Simulation summary

* monoclinic Mg2CdCaS4 (#8): DFT-PBE formation enthalpy -1.30 eV atom⁻¹
* Sc2GeHfO6 (R-3), at 3 GPa: DFT-r2SCAN unit-cell parameter a 5.492 Å, c-axis lattice parameter 14.91 Å, density 5.590 g/cc, mean NN distance 2.056 Å, ⟨d⟩ from the Ge site to its 6 NNs 2.318 Å
* Sr2CuO3 (Immm), -1.5% uniaxial strain along [010]: DFT-PBEsol volume per atom 14.1 Å3/atom [expt.: unstrained Sr2CuO3 (Immm): volume = 14.54 Å³/atom (diffraction)]
* MgZn2Te3 (Imm2): DFT (LDA) formation enthalpy -0.53 eV atom⁻¹
* orthorhombic Ta2AsP (#44): DFT-PBE polycrystalline shear modulus in the Voigt-Reuss-Hill approximation 106.7 GPa, Hill-averaged Young's modulus 269.5 GPa
* hexagonal Zn5C2Te (#189), -2% isotropic strain within the (0001) plane: DFT-PBE (remark: without LO-TO splitting) top zone-centre optical mode 747 cm^-1
* SmHfSi (I4/mmm): DFT-PBE unit-cell parameter a 4.213 Å, c-axis lattice parameter 16.15 Å, density 8.274 g/cc, mean NN distance 2.939 Å, shortest center-to-vertex distance in the Si coordination polyhedron 2.838 Å, longest Si bond length in the first coordination shell 3.279 Å
* tetragonal GeTiO3 (#99): DFT-PBEsol volume per atom 12.3 Å3/atom
* GeSi2C3 (Cm): PET-OMat-S (machine-learned potential) formation enthalpy 0.64 eV atom⁻¹
* cubic K2AgLuCl6 (#225), external pressure of 1 GPa: PBE+D3(BJ) volume per atom 27.6 Å3/atom
* orthorhombic Cu2In3Sn (#38): DFT-PBEsol calculated band gap 0.00 eV
* tetragonal HfZr2Ti2N5 (#139), biaxially strained by +2.4% in the (110) plane, cell otherwise fixed: DFT-PBE mean NN distance 2.233 Å, shortest center-to-vertex distance in the Ti coordination polyhedron 2.234 Å, longest Ti bond length in the first coordination shell 2.289 Å
* cubic Ba4Bi3 (#220), at the lattice parameters of Sr4Bi3: vdW-DF-C09 (remark: doubtful: the average over energy may be far from the value at the Fermi level itself, and can even change the other way) near-Fermi-level density of states (DOS, window half-width ≈ 0.4 eV) 0.564 states/eV per atom
* tetragonal AsNbS4 (#82): B3LYP calculated minimum direct band gap 1.085 eV
* tetragonal WO3 (#129): PET-OMat-S (machine-learned potential) (remark: doubtful) volume per atom 14.3 Å3/atom [expt.: volume = 13.83 Å³/atom (diffraction)]
* trigonal CdZnSeTe (#156): MACE-MPA-0 (machine-learned potential) lowest Γ-point phonon frequency excluding acoustic modes (imaginary reported as negative) 41.12 cm^-1
* tetragonal perovskite KNbO3, [110] axis strained uniaxially by -0.75%: r2SCAN+D3(BJ)-ATM strain energy Es 0.600 meV per atom, longitudinal stress in uniaxial tension (+) or compression (−) -1.991 GPa
* orthorhombic SnSi3O8 (#71): PBE+D3 calculated band gap 3.44 eV
* monoclinic SnGeBi4Te8 (#12), -0.75% isotropic strain within the (001) plane: DFT-PBE calculated band gap 0.00 eV
* hexagonal Cs2TiGe3O9 (#176), +0.75% isotropic strain within the (0001) plane: DFT-PBE lattice strain Δd/d0 of the (0001) planes -0.383 %
* orthorhombic ScVSi2 (#26), [001] axis strained uniaxially by +1.5%: DFT-PBEsol volume per atom 15.1 Å3/atom
* orthorhombic RuCoNiSi6 (#44), -1% isotropic strain within the (001) plane: DFT-PBE unit-cell parameter a 3.774 Å, b lattice parameter 5.539 Å, c-axis lattice parameter 11.71 Å, density 5.255 g/cc, mean NN distance 2.331 Å, shortest center-to-vertex distance in the Si coordination polyhedron 2.314 Å
* orthorhombic AuAg3 (#65): DFT-r2SCAN (remark: doubtful: it includes the strain energy of another functional's geometry) formation enthalpy -0.05 eV atom⁻¹
* monoclinic Rb12IClBr10 (#12), external pressure of 3 GPa: CHGNet 0.3.0+D3(BJ) (machine-learned potential) volume per atom 31.1 Å3/atom
* monoclinic NbMoPt2 (#6), biaxially strained by +2% in the (001) plane, cell otherwise fixed: DFT-r2SCAN (remark: doubtful) strain energy Es 21.39 meV per atom
* Cs4Au6S5 (P31m): DFT-PBEsol lowest Γ-point phonon frequency excluding acoustic modes (imaginary reported as negative) 22.05 cm^-1, direction-averaged optical dielectric constant 4.601, static refractive index n(0) averaged over directions 2.145, birefringence (ne − no) -0.281
* tetragonal Pb2ZrNbO6 (#123): DFT-PBE density 8.193 g/cc, mean NN distance 2.218 Å, unit-cell parameter a 4.130 Å, c-axis lattice parameter 8.254 Å, ⟨d⟩ from the Nb site to its 6 NNs 2.045 Å
* tetragonal Sr2TiRuO6 (#123), -0.75% isotropic strain within the (001) plane: DFT-PBE unit-cell parameter a 5.568 Å, c-axis lattice parameter 3.906 Å, density 5.761 g/cc, mean NN distance 2.115 Å, shortest center-to-vertex distance in the O coordination polyhedron 1.949 Å, longest O bond length in the first coordination shell 1.988 Å
* HfNb2MoN4 (Cm), +1.5% uniaxial strain along [001], other dimensions held: DFT-PBE mean NN distance 2.199 Å, shortest center-to-vertex distance in the Mo coordination polyhedron 2.167 Å, longest Mo bond length in the first coordination shell 2.210 Å
* monoclinic H4NiO2BrCl (#8): PBE+U maximum local spin moment 1.766 μ_B
* trigonal MgHgZn2S4 (#156), +2.4% isotropic strain within the (0001) plane: HSE06@PBE calculated minimum direct band gap 1.868 eV
* B1 ZnO: DFT-PBEsol calculated band gap 0.81 eV [expt.: ZnO (wurtzite, P63mc): band gap = 3.2 eV]